Formula & Symmetry & System & Theory & Remark & Average volume per atom [Å3/atom] & experiment \\
\hline
YVO$_4$ & No. 13 & - & DFT-PBEsol & doubtful: it relaxed to a cell whose proportions differ from the given one's by over 8% & 11.5 & YVO4 (I41/amd): volume 13.28 Å³/atom (diffraction) \\
SnSi$_3$Ge$_4$ & No. 156 & at 1.5 GPa & DFT (LDA) & - & 22.4 & - \\
Ba$_2$SnPbO$_6$ & No. 12 & ε_[100] = -1%, uniaxial & MACE-MPA-0 (machine-learned potential) & - & 15.4 & - \\
Sc$_8$In$_2$AlGa & No. 44 & - & DFT-r2SCAN & - & 22.0 & - \\
CaMg$_5$Se$_6$ & No. 12 & at 8 GPa & DFT-PBEsol & - & 19.0 & - \\
YIrCoSi$_2$ & No. 119 & - & optPBE-vdW & - & 15.9 & - \\
PtGe2 & Pnnm & - & DFT-r2SCAN & - & 17.7 & volume 17.39 Å³/atom (diffraction) \\
YLu$_2$TaO$_7$ & No. 63 & - & DFT-PBEsol & - & 12.6 & - \\